formula	symmetry	method	remark	result	observed
sodium barium orthovanadate	P3	r2SCAN+U	-	volume 15 Å³/atom	-
EuSrSe4	P4/nbm	r²SCAN	-	volume 27 Å³/atom	-
BiCsS2	R-3m	HSE06	-	computed least direct gap 2.37 eV	BiCsS2 (β, CsSbS2 type, P21/c): band gap 1.43 eV
NiThB4	P4/mmm	r²SCAN	-	computed band gap 0.0 eV	-
CsCoF3	R-3m	r²SCAN	-	largest atomic moment 2.62 μB; magnetisation 0.00 T; lead of parallel spins over the best other order -15 meV per magnetic atom	-
K2SnO3	Cmcm	r²SCAN	-	formation energy -1.8 eV/atom	-
AsHBr2	P21	rVV10	-	density 4.11 g/cm³	-
HgSi2H6	Pnnm	r2SCAN+D4	-	formation energy 0.1 eV/atom	-
Tl2SrSnTe4	I-42m	HSE06	-	computed least direct gap 1.23 eV; density 6.58 g/cm³	-
ReNiBi2AcO9	P21	r2SCAN+U	-	formation energy -1.9 eV/atom	-
Cu3Ba2O4Cl2	I4/mmm	HSE06	-	computed band gap 2.1 eV	-
Sr3YbNiO6	C2/c	r2SCAN+U	the magnetic order is undecided	largest atomic moment 1.02 μB; magnetisation 0.00 T	-
PaURh2	F-43m	r²SCAN	-	formation energy -0.7 eV/atom	-
AlGaCdTe4	C2221	r2SCAN+rVV10	-	formation energy -0.4 eV/atom	-
gamma-indium sesquiselenide	-	r²SCAN	-	volume 30 Å³/atom	volume 28.22 Å³/atom (diffraction)
ThCr2Si2-type Co2LaSi2	-	PBE	-	volume 16 Å³/atom	volume 16.27 Å³/atom (diffraction)